Simulation summary

MgO7Si2Sn (C2, monoclinic) / LAK / CBM effective mass: 0.45 m₀
Mo3Ta (P2/m, monoclinic) / PBEsol / density of states within about 0.2 eV of the Fermi energy: 0.440 states/eV per atom / average electron speed at the Fermi level: 7.248 10⁵ m/s
Cd3Al2SnO8 (Cm) / AM05 (remark: doubtful: it includes the strain energy of another functional's geometry) / ΔEf: -1.79 eV atom⁻¹
GaIn2PSb2 (I-4m2, tetragonal) / revTPSS / ΔEf: -0.06 eV atom⁻¹
NbTa3Si4 (Pmmm) / r2SCAN / density of states within about 0.2 eV of the Fermi energy: 0.369 states/eV per atom
Pb2SSe, freestanding sheet, strained +2% along both in-plane axes / revPBE / calculated lowest direct bandgap: 1.589 eV
rutile O2Sn, -2% equibiaxial strain in (001) / PBE / strain-induced change in total energy: 9.101 meV per atom / average of the two in-plane principal stresses (tension taken as positive): -5.636 GPa
F7GeTl3 (P4/mbm, tetragonal), biaxially strained by +1.6% in the (001) plane, cell otherwise fixed / PET-MAD-S 1.6 (machine-learned potential) / strain-induced change in total energy: 1.801 meV per atom / average of the two in-plane principal stresses (tension taken as positive): 1.013 GPa
BiInSe3, freestanding sheet, strained +1.5% along both in-plane axes / PBEsol (remark: doubtful) / VBM depth below vacuum: 5.81 eV
Pt2S7SeSn2 (Cm, monoclinic), -3% strain along [010], no Poisson relaxation / PBE / hole conductivity effective mass (directional harmonic mean): 0.650 m₀ / strain-induced change in total energy: 6.566 meV per atom / longitudinal stress in uniaxial tension (+) or compression (−): -2.989 GPa
hexagonal BaSe3V, +1.5% equibiaxial strain in (0001) / PBE / atomic volume: 26.1 Å3/atom; vs lab value: unstrained BaSe3V (P63/mmc): volume = 24.87 Å³/atom (diffraction)
Ni2RuSi6 (P-3m1, trigonal), +0.8% equibiaxial strain in (0001) / LDA / density of states within about 0.2 eV of the Fermi energy: 0.263 states/eV per atom
As3N5 (Imm2, orthorhombic), +2.4% equibiaxial strain in (100) / PBEsol+D3(BJ) (remark: doubtful) / hole conductivity effective mass (directional harmonic mean): 1.410 m₀
CoLaO3 (Imma, orthorhombic) / PBEsol / maximum distance from Co to its first-shell neighbors: 1.923 Å
GeO7SiY2 (Cm, monoclinic) / r2SCAN / G_Hill: 54.94 GPa / polycrystalline Young's modulus (Hill): 145.5 GPa
GeBiSbS4 (I-4m2) / PBEsol / mass per unit volume: 5.412 g/cm3 / mean distance to the closest neighbouring atom: 2.679 Å / unit cell dimension a: 5.482 Å / lattice parameter c: 10.86 Å / avg. 1NN shell distance (S site): 2.731 Å
Ge2N2O (Cmc2_1, orthorhombic) / PBE / calculated lowest direct bandgap: 2.658 eV
AlAs6Ga2In3 (P-4m2, tetragonal), +3.6% strain along [100], no Poisson relaxation / PBEsol / strain-induced change in total energy: 10.29 meV per atom / longitudinal stress in uniaxial tension (+) or compression (−): 3.598 GPa
SSeSn, freestanding sheet, strained +2% along both in-plane axes / CHGNet 0.3.0 (machine-learned potential) (remark: without LO-TO splitting) / highest-frequency Γ mode without LO–TO splitting: 251 cm-1
BInN4Sc2 (I-4m2, tetragonal) / LDA / CBM effective mass: 0.59 m₀
Ag4AuCd2Pd (R-3m, rhombohedral) / PBE / ΔEf: -0.09 eV atom⁻¹
Cr7MoN8 (Cm), +1.5% biaxial strain in the (001) plane / LDA (remark: doubtful) / density of states within about 0.4 eV of the Fermi energy: 0.617 states/eV per atom
Al2AsGaP2 (P3m1, trigonal) / WC / ΔEf: -0.48 eV atom⁻¹
H4KN2Na (Pm, monoclinic) / PET-OMat-S (machine-learned potential) / ΔEf: -0.38 eV atom⁻¹